O5SbTa (space group Pm, monoclinic) by DFT-PBE → mean atomic volume 14 Å^3/atom
Cs3Sb2I9 (space group P-3m1), +2.4% biaxial strain in the (0001) plane, other dimensions held by DFT-PBE → energy relative to the unstrained structure 2.812 meV/atom, half-trace of the in-plane stress tensor (compression negative) 0.365 GPa
L10 CoPt (space group P4/mmm, tetragonal), 6 GPa by DFT-PBEsol → mean atomic volume 13 Å^3/atom; vs measured: CoPt (P4/mmm) at ambient pressure: volume 13.34 Å³/atom (diffraction)
CGeSiSn (space group P3m1, trigonal), ε_[0001] = +3.6%, uniaxial by MACE-MPA-0 (machine-learned potential) → energy relative to the unstrained structure 9.205 meV/atom, longitudinal stress in uniaxial tension (+) or compression (−) 4.124 GPa